| Formula | Space group | System | Theory | Remark | Result | measured |
|---|---|---|---|---|---|---|
| Al8N7As | Fmm2, no. 42 | - | hybrid DFT (HSE06) | - | calculated smallest direct gap 1.938 eV | - |
| Pt4ZrS7Se3 | P3m1, no. 156 | - | hybrid DFT (HSE06) | - | calculated smallest direct gap 1.220 eV | - |
| TiSnBa2O6 | P4/mmm, no. 123 | initially P4/mmm | HSEsol | - | calculated smallest direct gap 4.387 eV | - |
| rocksaline MoMgN2 | - | sheared by +4.5% between the [11-20] and [0001] axes | GLLB-SC | - | calculated smallest direct gap 2.015 eV | - |
| C16H48Ge4Ga2P2 | P-1 | - | BLYP+D3(BJ) | - | calculated smallest direct gap 4.093 eV | - |
| MgZnBi4Se8 | R3m | on the lattice of MgZnIn4Se8 | DFT (PBEsol) | - | calculated smallest direct gap 0.469 eV | - |
| PtCdLa2O6 | R-3, no. 148 | -2.4% uniaxial strain parallel to [1-100] | GW (G₀W₀@r2SCAN) | - | calculated smallest direct gap 3.357 eV | - |
| Ca3Sc3Si2TaO14 | P321, no. 150 | - | hybrid DFT (HSE06) | - | calculated smallest direct gap 6.300 eV | - |
| Hg3Zn3Se4Te2 | P3m1 | -3% uniaxial strain along [0001] | hybrid DFT (HSE06) | - | calculated smallest direct gap 0.628 eV | - |
| Kr | P63/mmc, no. 194 | at 1 GPa | DFT-LDA | - | calculated smallest direct gap 6.941 eV | Kr (Fm-3m) at ambient pressure: band gap 11.6 eV (exciton series limit in absorption and reflection) |
| CO2 | P42/mnm, no. 136 | at 6 GPa | GW (G₀W₀@PBE) | doubtful: the step to a band edge, which was taken from another method's bands, may not hold here | calculated smallest direct gap 11.07 eV | - |
| Pb5ZnSe6 | C2/m | - | hybrid DFT (HSE06) | - | calculated smallest direct gap 1.175 eV | - |
| Al4InAs4Sb | I-4m2, no. 119 | at 4 GPa | hybrid DFT (HSE06) | - | calculated smallest direct gap 1.704 eV; median energy of the optical transitions 4.961 eV | - |
| C22H12O2 | P1 | - | HSE06+D3(BJ) | - | calculated smallest direct gap 2.034 eV; hole mass (harmonic mean over directions) 3.340 m_e | - |
| ScSr2O3F | P4/nmm, no. 129 | - | MS-PBEl | - | calculated smallest direct gap 4.405 eV | - |
| ThTeF2 | Pmmn, no. 59 | - | DD-r2SCANH | - | calculated smallest direct gap 2.447 eV | - |
| La2Sb4O8BrCl | I4/mmm, no. 139 | - | LAK | - | calculated smallest direct gap 2.168 eV | - |
| C6H8S4 | P1, no. 1 | at 4 GPa | r2SCAN+D4 | - | calculated smallest direct gap 2.193 eV | - |
| BeMgGe2P4 | I-4, no. 82 | lattice fixed to that of MgBeSi2P4 | DFT-LDA | - | calculated smallest direct gap 1.080 eV | - |
| FeBr3 | R-3 | - | hybrid DFT (HSE06) | - | calculated smallest direct gap 2.477 eV; largest spin moment on one atom 4.092 μB | ordered moment 4.9 μB (single crystal, for Fe, 4.8 K, single-crystal neutron diffraction) |
| SnGe4S3Te2 | R3m, no. 160 | (0001)-plane biaxial strain: +1.6% | hybrid DFT (HSE06) | - | calculated smallest direct gap 0.886 eV | - |
| Li2GeF6 | P321 | - | hybrid DFT (HSE06) | - | calculated smallest direct gap 9.095 eV | - |
| C2I4O2Pt2 | C2/c, no. 15 | (010)-plane biaxial strain: +0.8% | HSE06+D3(BJ) | - | calculated smallest direct gap 2.633 eV | - |
| C14H22Cl2Cu2N4O2 | P-1 | - | DD-RSH-CAM | - | calculated smallest direct gap 2.628 eV | - |